{"compound": "wurtzite GaAs", "space_group": "P63mc", "system": "-0.75% uniaxial strain along [11-20]", "experiment": "unstrained GaAs (F-43m): volume = 22.59 Å³/atom (diffraction)", "method": "bond-order (force field)", "volume [Å³/atom]": 23}
{"compound": "GeY2O4", "space_group": "I4/mmm", "method": "PBEsol", "calculated band gap [eV]": 0.0}
{"compound": "ordered K₀.₇₅Na₀.₂₅Au₂", "space_group": "P3m1", "method": "PBEsol", "density of states within about 0.4 eV of the Fermi level [states/eV per atom]": 0.245}
{"compound": "ordered W₀.₅Mo₀.₅Se₂", "space_group": "P6̄m2", "system": "(0001) in-plane biaxial strain of +2.25%", "method": "optB88-vdW", "lowest optical phonon at the zone centre (negative if imaginary) [cm⁻¹]": 21.15}
{"compound": "In₂GaSb₃", "space_group": "Imm2", "system": "+3.6% [100] uniaxial strain, lateral dimensions fixed", "method": "PET-OMat-S (machine-learned potential)", "lowest optical phonon at the zone centre (negative if imaginary) [cm⁻¹]": 41.99}
{"compound": "PtBi₂", "space_group": "P31m", "method": "r2SCAN+D3(BJ)", "density of states within about 0.4 eV of the Fermi level [states/eV per atom]": 0.386}
{"compound": "NdLaCo₁₀", "space_group": "Pmmm", "system": "(100) in-plane biaxial strain of -1%", "method": "MACE-MPA-0 (machine-learned potential)", "volume [Å³/atom]": 14}
{"compound": "TaRuSi", "space_group": "Ima2", "system": "(001) in-plane biaxial strain of +2%", "method": "LAK", "density of states within about 0.4 eV of the Fermi level [states/eV per atom]": 0.633}
{"compound": "CsReN₂F₂", "space_group": "C2/c", "method": "PBE0@PBE", "calculated smallest direct gap [eV]": 2.650}
{"compound": "ordered GaP₀.₂As₀.₈", "space_group": "I4̄", "system": "(001) in-plane biaxial strain of -0.75%", "experiment": "unstrained GaP0.2As0.8 (alloy, F-43m): band gap = 1.65 eV (300 K, direct, electroreflectance)", "method": "PBE0", "calculated band gap [eV]": 2.0}
{"compound": "K₂P₄S₇", "space_group": "C2/c", "method": "PET-OMAD-S (machine-learned potential)", "remark": "without LO-TO splitting", "top optical phonon [cm-1]": 504}
{"compound": "AlOCl", "space_group": "Pmmn", "system": "-1% uniaxial strain along [100]", "method": "PBE+D3(BJ)", "longest distance from O to its first shell of neighbours [Å]": 1.983, "mean transverse strain [%]": 0.241}
{"compound": "TiIrPd₂Si₄", "space_group": "Pm", "system": "(001) in-plane biaxial strain of +1%", "method": "r2SCAN", "density of states within about 0.2 eV of the Fermi level [states/eV per atom]": 0.258}
{"compound": "FeCo2Ga", "space_group": "Cmmm", "system": "+3% biaxial strain in the (001) plane, other dimensions held", "method": "PBEsol", "remark": "doubtful", "density of states within about 0.2 eV of the Fermi level [states/eV per atom]": 0.351, "spin polarisation near the Fermi level [%]": 32.07}
{"compound": "InScAl2N4", "space_group": "P3m1", "system": "+2% biaxial strain in the (10-10) plane, other dimensions held", "method": "SevenNet-l3i5 (machine-learned potential)", "energy relative to the unstrained cell [meV/atom]": 11.22, "mean in-plane stress, positive in tension [GPa]": 6.702}
{"compound": "NbSe2", "system": "sheet, +2% uniaxial strain along a shortest lattice vector, other dimensions held", "method": "PBE", "work function [eV]": 5.6}
{"compound": "ordered Mg₀.₅Cd₀.₅SnO₃", "space_group": "Cm", "system": "uniaxial strain ∥ [100]: -1%", "method": "PBE", "longest distance from O to its first shell of neighbours [Å]": 2.251, "mean transverse strain [%]": 0.336}
{"compound": "hcp Au", "method": "PBEsol", "density of states within about 0.2 eV of the Fermi level [states/eV per atom]": 0.303, "mean Fermi velocity [10⁵ m/s]": 12.68}
{"compound": "NdSH", "space_group": "P4/nmm", "method": "PBE", "density [g/cm³]": 5.927, "mean distance to the nearest neighbour [Å]": 2.549, "lattice constant a [Å]": 3.967, "lattice constant c [Å]": 6.313, "mean distance from the Nd site to its 4 nearest neighbours [Å]": 2.395}
{"compound": "ordered KCl₀.₅Br₀.₅", "space_group": "R3̄m", "system": "(0001) in-plane biaxial strain of +1%", "method": "r2SCAN+D3(BJ)", "calculated band gap [eV]": 5.3}
{"compound": "PtAs₂O₆", "space_group": "P3̄1m", "method": "PET-OMat-S (machine-learned potential)", "remark": "doubtful: the cell is unstable against strain in DFT", "elastic constant C11 [GPa]": 285.5, "elastic constant C12 [GPa]": 153.9, "elastic constant C13 [GPa]": 96.92, "elastic constant C33 [GPa]": 160.6, "elastic constant C44 [GPa]": 3.75}
{"compound": "ordered W₀.₅Mo₀.₅S₁.₅Se₀.₅", "space_group": "P3m1", "system": "+2.4% (0001) biaxial strain, out-of-plane dimension fixed", "method": "LDA", "calculated smallest direct gap [eV]": 1.291}
{"compound": "Lu₂ZnS₄", "space_group": "Fd3̄m", "method": "PET-OMat-S+D3(BJ) (machine-learned potential)", "lowest optical phonon at the zone centre (negative if imaginary) [cm⁻¹]": 48.40}
{"compound": "AuAg2CuIn12", "space_group": "Pmm2", "system": "-1.6% biaxial strain in the (100) plane", "method": "r2SCAN", "volume [Å³/atom]": 24}
{"compound": "ordered Cd₀.₅Zn₀.₅O", "space_group": "Pmc2₁", "system": "uniaxial strain ∥ [100]: +0.5%", "method": "PET-OMat-S (machine-learned potential)", "volume [Å³/atom]": 15}
{"compound": "Fe₂CoNi", "space_group": "Pmmm", "system": "uniaxial strain ∥ [010]: +0.5%", "method": "LDA", "density of states within about 0.2 eV of the Fermi level [states/eV per atom]": 1.648, "mean Fermi velocity [10⁵ m/s]": 1.981, "spin polarisation near the Fermi level [%]": 35.35, "largest spin moment on one atom [μB]": 1.711}
{"compound": "ordered MoSSe₀.₅Te₀.₅", "space_group": "P3m1", "method": "LDA", "calculated smallest direct gap [eV]": 1.291}
{"compound": "LaYP₂", "space_group": "P4/mmm", "method": "r2SCAN", "density of states within about 0.2 eV of the Fermi level [states/eV per atom]": 0.052}
{"compound": "TaNbMoSi₆", "space_group": "P2", "system": "uniaxial strain ∥ [001]: -1%", "method": "PBEsol", "volume [Å³/atom]": 14}
{"compound": "layered perovskite Sr₂RuO₄", "system": "(100) in-plane biaxial strain of +3%", "method": "PBE", "remark": "doubtful", "largest spin moment on one atom [μB]": 0.142, "energy relative to the unstrained cell [meV/atom]": 14.61}
{"compound": "L12 InPt₃", "experiment": "Debye temperature = 272 K (Cu3Au type, calorimetric, extrapolated to 0 K)", "method": "r2SCAN+rVV10", "elastic constant C44 [GPa]": 94.45, "Poisson's ratio (Hill average)": 0.353, "longitudinal speed of sound in a polycrystal [km/s]": 4.268, "transverse speed of sound in a polycrystal [km/s]": 2.034, "elastic Debye temperature [K]": 269.9}
{"compound": "Si₂CO₆", "space_group": "C2", "system": "-1.5% (001) biaxial strain, out-of-plane dimension fixed", "method": "PET-OMat-S (machine-learned potential)", "energy relative to the unstrained cell [meV/atom]": 2.915, "mean in-plane stress, positive in tension [GPa]": -2.954}